When Ba3 Sn2(102) [No. 96] is calculated with r²SCAN, the surface energy is 0.49 J/m². When Bi24 Re1 Se24 Te23 [No. 1] is calculated with r2SCAN+rVV10, the density is 7.32 g/cm³, the energy above competing phases is 113 meV/atom, the cohesive energy is 2.89 eV/atom and the states at Fermi level is 0.02 per eV per atom. When La2 O1 Y2 [No. 123] is calculated with r2SCAN+rVV10, the density is 5.91 g/cm³, the energy above competing phases is 49 meV/atom, the cohesive energy is 5.26 eV/atom and the states at Fermi level is 0.72 per eV per atom. When Ca4 O19 Ta6(100) [No. 197] is calculated with r²SCAN, the surface energy is 0.99 J/m². When Mg2SnGeP4 [I-4] is calculated with r²SCAN, the bulk modulus is 67 GPa. When B1 Sc1 Zr3 [No. 221] is calculated with r²SCAN, the largest atomic moment is 0.22 μB, the magnetisation is 0.00 T, the size of the spin polarisation at Fermi level is 0.00 % and the lead of parallel spins over the best other order is -6.4 meV per magnetic atom. When zinc-blende CdTe [F-43m] is calculated with r2SCAN+rVV10, the calculated band gap is 1.17 eV. Measurements on CdTe (F-43m) find a band gap of 1.5 eV (zinc blende). When As4 Ba3 H2 O14 [No. 15] is calculated with r²SCAN, the density is 4.48 g/cm³, the energy above competing phases is 9 meV/atom and the cohesive energy is 4.67 eV/atom. We ran r2SCAN+rVV10 on B2 OsAl(100) and found that its work function is 4.16 eV. We ran r²SCAN on B2 LiPd and found that its net magnetic moment is 0.00 μB per atom. We ran r²SCAN on the fluorine interstitial (F_i) in Hf2 Se1 [No. 194] and found that its binding energy of one added F atom is 3.57 eV, its volume that one added F atom takes up is 7.0 Å³ and its change of the cell's net moment with one F atom added is 0.00 μB. We ran RPA on RPBE's orbitals, for r2SCAN+rVV10's lowest face on TiCuGa2 [P4/mmm] and found that its surface energy by the RPA is 1.84 J/m². When B1 O3 Sb1 Sr3(11-28) [No. 194] is calculated with r²SCAN, the surface energy is 0.83 J/m². When Ca2 Rh3 Si1(10-11) [No. 166] is calculated with r²SCAN, the adsorption energy of whole N2 in r2SCAN is -1.28 eV. When ordered Mg0.5Hg0.25Zn0.25Te [No. 121] is calculated with r²SCAN, the bulk modulus is 41 GPa. We ran r²SCAN on Cd12 Fe1 Hg11 O24 [No. 12] and found that its volume is 15.7 Å³ per atom. We ran r²SCAN on Cu1 Ni1 Si2 Y1 [No. 119] and found that its net magnetic moment is 0.00 μB per atom. When O6 Sb1 Sc1 Zn2 [No. 146] is calculated with r²SCAN, the density is 5.88 g/cm³, the energy above competing phases is 8 meV/atom and the cohesive energy is 4.81 eV/atom. When La2MgNiO6 [R-3] is calculated with HSE, the calculated band gap is 2.70 eV. We ran HSE on Cd2 Cu1 Ga1 S4 [No. 121] and found that its formation energy is -0.73 eV per atom. We ran r2SCAN+D4 on Ac3 N2 [No. 70] and found that its density is 9.34 g/cm³, its energy above competing phases is 56 meV/atom and its states at Fermi level is 0.50 per eV per atom. When a neutral iron-site vacancy (V_Fe) in Fe6 Ga6 Mn1 [No. 166] is calculated with r²SCAN, the change of the net moment by a vacancy is -2.01 μB. We ran r²SCAN on BaPt [P63/mmc] and found that its density is 8.91 g/cm³, its energy above competing phases is -40 meV/atom and its states at Fermi level is 0.25 per eV per atom. We ran r²SCAN on Co6 Li1 Y12 [No. 204] (face: (1 1 0), element: Co) and found that its surface energy of the lowest termination of (110) is 0.75 J/m² and its share of Co in (110) as seen from above is 13 %. When Ba16CeHf7O32 [P4/mmm] is calculated with PBE0, the density is 7.18 g/cm³ and the energy above competing phases is 8 meV/atom. We ran r2SCAN+rVV10 on cubic perovskite KTaO3 and found that its formation energy is -2.98 eV per atom. In experiments on KTaO3 (Pm-3m), the formation enthalpy is -1408 kJ/mol (perovskite, powder, calorimetry). When rock-salt ScSb is calculated with RPA on RPBE's orbitals, for r2SCAN+rVV10's lowest face, the surface energy by the RPA is 0.70 J/m². We ran r²SCAN on C24 Mg16 Ni1 [No. 5] (no spin) and found that its volume is 10.9 Å³ per atom. We ran r2SCAN+rVV10 on HgCd4Se5 [R3m] and found that its volume is 28.5 Å³ per atom. When Bi1 Ca2 Ga1 O6 [No. 14] is calculated with r²SCAN, the net magnetic moment is 0.00 μB per atom. We ran r2SCAN+U on Ga7 Mo8 O32 Rh1 [No. 42] and found that its formation energy is -1.98 eV per atom. When La27Ir17Au [P1] is calculated with r²SCAN (remark: the magnetic order is undecided), the net magnetic moment is 0.04 μB per atom.